DFT results

## R-Nb2O5 (space group C2/m), N on O's site, site 4i at 0.15 0 0.51
HSE06 results
remark: further charges may be stable
transition level above valence band (+3/+2): 2.11 eV
transition level below conduction band (+3/+2): 1.70 eV
transition level above valence band (+2/-1): 2.43 eV
transition level below conduction band (+2/-1): 1.39 eV

## HfSiO4 (space group I41/amd), Fe migration by the interstitial mechanism, zircon-type, charge +3, unpaired electrons: 5
r²SCAN results
migration barrier (along [0 0 1]): 0.34 eV
upper bound on the migration barrier (in all three dimensions): 1.66 eV

## Ta4Co5As5 (space group I-4), Te on As's site, site 2c at 0 0.5 0.25, in the growth that favours it most
r²SCAN with HSE06 band edges results
formation energy with Fermi level in mid gap: 0.20 eV

## reidite (ZrSiO4) (space group I41/a, No. 88)
r²SCAN results
formation energy: -3.35 eV per atom
measured: ZrSiO4 (I41/amd): formation enthalpy = -2024 kJ/mol (298 K, NIST-JANAF thermochemical tables)